Within PET-OMat-S (machine-learned potential), lithium scandium telluride (LiScTe2) [R-3m] is found to have a lowest Γ-point phonon frequency excluding acoustic modes (imaginary reported as negative) of 87.75 cm^-1.

ordered NiGe0.25Si0.75 [Pm] (under biaxial strain of +3% in the (001) plane, other dimensions fixed) was studied in DFT-r2SCAN, where its N(E) within ~0.2 eV of E_F equals 0.269 states/eV per atom.

Pb2SnO4 [P42/mbc] (-2.4% biaxial strain in the (100) plane) was studied in CHGNet 0.3.0 (machine-learned potential), where its strain energy equals 1.099 meV per atom and its mean in-plane stress (negative in compression) equals -0.979 GPa.

Within DFT-PBE, GeLaO8SiTa [I-4m2] (+0.75% equibiaxial strain in (100)) is found to have a strain energy of 1.784 meV per atom and a mean in-plane stress (negative in compression) of 2.962 GPa.

Mg2NiCd2Zn intermetallic [F222] (uniaxial [100] strain of +2%, laterally clamped) was studied in vdW-DF2, where its N(E) within ~0.4 eV of E_F equals 0.346 states/eV per atom, its strain energy equals 1.868 meV per atom and its axial stress under uniaxial loading (tensile positive) equals 1.609 GPa.

Within DFT-PBEsol, CdSe2Te2Zn3 [Pm] (-2.4% equibiaxial strain in (001)) (remark: doubtful) is found to have a harmonic mean of the directional hole effective masses of 0.471 mₑ.

MnZn intermetallic [Pm-3m] was studied in DFT (LDA), where its mean atomic volume equals 12 Å³ per atom. Experiment gives MnZn (Pm-3m) a volume of 14.47 Å³/atom (diffraction).

Within PBE+D3(BJ), Nb3ReS4Se4 [P3m1] (-2% equibiaxial strain in (0001)) is found to have a N(E) within ~0.4 eV of E_F of 0.701 states/eV per atom, a strain energy of 10.76 meV per atom and a mean in-plane stress (negative in compression) of -4.133 GPa.

PdNiTl intermetallic [Pnma] was studied in DFT-PBE, where its net spin moment equals 0.0 Bohr magnetons per atom.

RbCuTiN2 [P-4m2] (+1.5% uniaxial strain along [100]) was studied in DFT-PBEsol, where its mean atomic volume equals 16 Å³ per atom.

Within MACE-MPA-0 (machine-learned potential), NiPt [R-3m] (+1.2% uniaxial strain along [0001]) is found to have a strain energy of 1.625 meV per atom and an axial stress under uniaxial loading (tensile positive) of 3.136 GPa.

Within DFT-r2SCAN, lanthanum yttrium aluminum oxide (LaYAl2O6) [R32] (-2% strain applied along the [0001] axis) is found to have an a-axis lattice constant of 5.337 Å, a c of 12.64 Å, a ρ_calc of 6.035 g/cm3, a mean nearest-neighbour (NN) spacing of 1.983 Å, a shortest Al nearest-neighbour distance of 1.882 Å and a maximum first-shell Al–neighbour separation r_max of 1.904 Å.

Within WC, SnO2 [P3221] is found to have a calculated E_g^dir of 1.859 eV. When SnO2 (rutile, P42/mnm) is measured, the band gap is 3.8 eV (powder, UV-vis-NIR diffuse reflectance).

MoB2 [P63/mmc] was studied in DFT-PBEsol, where its elastic constant C33 equals 703.4 GPa and its elastic constant C44 equals 234.1 GPa.

Within CHGNet 0.3.0 (machine-learned potential), fcc titanium is found to have a mean atomic volume of 17 Å³ per atom. In experiments on Ti (P63/mmc), the volume is 17.66 Å³/atom (diffraction).

Within DFT (LDA), cubic indium(III) nitride (-2% strain applied along the [111] axis) is found to have a calculated bandgap of 0.0 eV. Measurements on unstrained InN (zincblende, F-43m) find a band gap of 0.61 eV (direct).

Within DFT-PBEsol, rock-salt zinc(II) oxide [Fm-3m] is found to have a bulk modulus B of 187 GPa. Experimentally, ZnO (Fm-3m) has a bulk modulus of 191 GPa (powder, 300 K, X-ray P-V-T Birch-Murnaghan fit).

Within PET-OMAD-S (machine-learned potential), HfSi7C8 [Pm] (remark: without LO-TO splitting) is found to have a highest phonon wavenumber at q = 0 (without LO–TO splitting) of 885 cm^-1.

Within AM05, hcp cadmium metal [P63/mmc] (under biaxial strain of +2% in the (0001) plane, other dimensions fixed) (remark: without LO-TO splitting) is found to have a highest phonon wavenumber at q = 0 (without LO–TO splitting) of 111 cm^-1.

Within DFT-PBE, indium strontium nitride (InSrN) [P42/mmc] (using the LiSrN cell parameters) is found to have an elastic constant C33 of 121.4 GPa, an elastic constant C44 of 54.24 GPa, a Poisson's ratio (Hill) of 0.289, a longitudinal wave speed c_L in a polycrystal of 5.592 km s⁻¹, an aggregate shear-wave velocity V_S of 3.046 km s⁻¹ and a Debye temperature Θ_D from the average sound velocity of 384.0 K.

fluorite-type titanium dihydride was studied in PET-OMat-S (machine-learned potential), where its formation energy equals -0.5 eV per atom. As measured, it has a formation enthalpy of -130.3 kJ/mol, or -0.4502 eV/atom (reaction calorimetry with H2 gas at 323 K).

GaIn3SSe3 [P3m1] was studied in PET-OMat-S+D3(BJ) (machine-learned potential), where its modulus of rigidity (Hill average) equals 15.82 GPa, its aggregate Young's modulus Y (VRH) equals 40.12 GPa, its elastic constant C11 equals 72.36 GPa, its elastic constant C12 equals 24.30 GPa, its elastic constant C13 equals 12.45 GPa and its elastic constant C33 equals 36.06 GPa.

YMn4Si4 [P42/n] was studied in DFT-PBE, where its a-axis lattice constant equals 7.719 Å and its c equals 4.403 Å.

ordered Ge1.5Si1.5N4 [Pm] (-3% equibiaxial strain in (001)) was studied in DFT-PBE, where its mean atomic volume equals 11 Å³ per atom.

Within LDA (VWN), MoFe2B4 [Immm] (-1.5% uniaxial strain along [001]) is found to have a N(E) within ~0.2 eV of E_F of 0.553 states/eV per atom, a near-E_F spin polarization of -54.50 % and a maximum local spin moment of 0.634 Bohr magnetons.

Within PET-OMAD-S (machine-learned potential), HfTi4N5 [R-3m] is found to have a mean atomic volume of 10 Å³ per atom.

PbSnSTe [Pmm2] (-1% biaxial strain in the (001) plane) was studied in SevenNet-l3i5 (machine-learned potential), where its mean atomic volume equals 31 Å³ per atom.

tantalum tungsten molybdenum selenide (TaWMo2Se8) [Pmm2] (under biaxial strain of +2.25% in the (010) plane, other dimensions fixed) was studied in r2SCAN+D3(BJ), where its mean nearest-neighbour (NN) spacing equals 2.554 Å, its shortest W nearest-neighbour distance equals 2.548 Å and its maximum first-shell W–neighbour separation r_max equals 2.557 Å.

Within DFT-PBEsol, Hf3O8Si [Immm] is found to have a harmonic mean of the directional hole effective masses of 1.711 mₑ.

Within DFT-r2SCAN, cadmium nickel oxide (CdNi3O4) [Pm-3m] (remark: doubtful: it includes the strain energy of another functional's geometry) is found to have a formation energy of -1.0 eV per atom.

Within r2SCAN+rVV10, PtAuSn6Bi2 [C2] is found to have a formation energy of -0.1 eV per atom.

ferroelectric LN [R3c] was studied in DFT-PBE, where its static k value equals 37. When it is measured, the static permittivity is 28 (single crystal, 298 K, component along modulating field).